IrO$_6$Sr$_4$ [R$\bar{3}$c, #167] by r2SCAN => rigidity modulus 51 GPa, modulus of elasticity 133 GPa
Ag2Ga2Te3S [C2] by r2SCAN => density 5.68 g/cm3, decomposition energy (negative if stable) 21 meV per atom, cohesive energy E$_c$ 3.03 eV atom⁻¹
cubic Cl$_2$Sr by r2SCAN => bulk modulus K 38 GPa; vs measured: bulk modulus 33.5 GPa (fluorite, 300 K, adiabatic, from single-crystal constants, pulse ultrasonic elastic constants)
BeMgSe$_2$ [I$\bar{4}$2d, #122] by diffusion Monte Carlo on cohesion (with LDA's fixed nodes, against r2SCAN) => cohesive energy correction ΔE$_{coh}$ from diffusion quantum Monte Carlo -0.08 eV atom⁻¹
CuCd2AlSe4 [Cm] by r2SCAN => volume per atom 25.1 Å^3/atom
AlFe$_4$Si$_3$ [R3, #146], (01$\bar{1}$2) surface by r2SCAN => surface energy per unit area 2.10 J/m^2
Ti2ZnN [P63/mmc] by r2SCAN => net magnetic moment μ 0.00 μB/atom
La$_3$O$_6$Sc [R$\bar{3}$, #148] by a fit to the RPA's screening (on r2SCAN's bands) => screening wave vector 1.37 Å⁻¹
rhombohedral GeSe [R3m, #160] by r2SCAN+rVV10 => calculated band gap 0.48 eV; vs measured: GeSe (Pnma): band gap 1.0 eV (single crystal, optical absorption)
antifluorite Rb$_2$Se by diffusion Monte Carlo on cohesion (with LDA's fixed nodes, against r2SCAN) => cohesive energy correction ΔE$_{coh}$ from diffusion quantum Monte Carlo 0.07 eV atom⁻¹
ordered Hg$_{0.2}$Cd$_{0.8}$S [R3m, #160] by r2SCAN => E$_{form}$ -0.69 eV atom⁻¹
Sr2TeF2 [I4/mmm] by a fit to the RPA's screening (on r2SCAN's bands) => screening wave vector 1.25 Å⁻¹
CPbTi$_3$ [Cmcm, #63] by PBEsol+DMFT at 600 K with a fixed double counting, paramagnetic => DMFT gap in the paramagnetic phase 0.0 eV, DMFT mass enhancement 1.20, γ$_{DMFT}$ per f.u. 8.6 mJ/(mol K²), maximum instantaneous local moment along a single axis (DMFT) 1.61 μ_B, max. long-lived local moment m$_z$ (DMFT, PM phase) 0.15 μ_B
AlBiS$_3$ [P2$_1$/m, #11] by HSE06 => calculated minimum direct energy gap 1.96 eV, calculated energy gap including spin-orbit interaction 1.36 eV
orthorhombic Bi$_2$O$_5$Si [Cmc2$_1$, #36] by r2SCAN => density 7.82 g/cm3, decomposition energy (negative if stable) 11 meV per atom, cohesive energy E$_c$ 4.91 eV atom⁻¹
MgMo2O4 [Fd-3m] by r2SCAN+U => volume per atom 12.1 Å^3/atom
BiCoO$_3$ [Pnma, #62] by PBEsol+DMFT at 600 K, paramagnetic => maximum instantaneous local moment along a single axis (DMFT) 3.72 μ_B, max. long-lived local moment m$_z$ (DMFT, PM phase) 3.68 μ_B, paramagnetic bandgap E$_g$ calculated with DMFT 2.74 eV; vs measured: BiCoO3 (tetragonal perovskite, P4mm): band gap 1.7 eV (powder, soft X-ray emission and absorption)
As$_3$Be$_2$PSn$_2$ [C2, #5] by r2SCAN => density 4.91 g/cm3, decomposition energy (negative if stable) 3 meV per atom, cohesive energy E$_c$ 3.52 eV atom⁻¹
Se$_4$V$_3$ [C2/m, #12] by r2SCAN => largest atom-resolved magnetic moment 2.00 μ_B, magnetisation μ$_{0M}$ 0.00 T, absolute DOS spin polarization at E$_F$ 0.00 %, E(lowest non-FM order) − E(FM) -52 meV per magnetic atom
β-Ga2Se3 [Cc] by G0W0@HSE06 => minimum direct G0W0 band gap (HSE06 starting point) 2.65 eV, minimum direct gap minus fundamental gap (G0W0 on HSE06) 0.00 eV; vs measured: band gap 1.98 eV (β, 300 K, electrical)
Ba$_3$FeO$_7$Sb [Cmcm, #63] by r2SCAN+U => largest atom-resolved magnetic moment 3.92 μ_B, magnetisation μ$_{0M}$ 0.00 T, E(lowest non-FM order) − E(FM) -28 meV per magnetic atom
BaBi2W2Mo2O16 [C2/c], no spin by r2SCAN+rVV10 => rigidity modulus 27.1 GPa, modulus of elasticity 68.7 GPa
S$_3$V$_2$ [P2$_1$/m, #11] by r2SCAN => net magnetic moment μ 0.00 μB/atom
B$_4$HfNi$_4$Zr [P4/mmm, #123], without spin polarization by r2SCAN => rigidity modulus 156 GPa, modulus of elasticity 387 GPa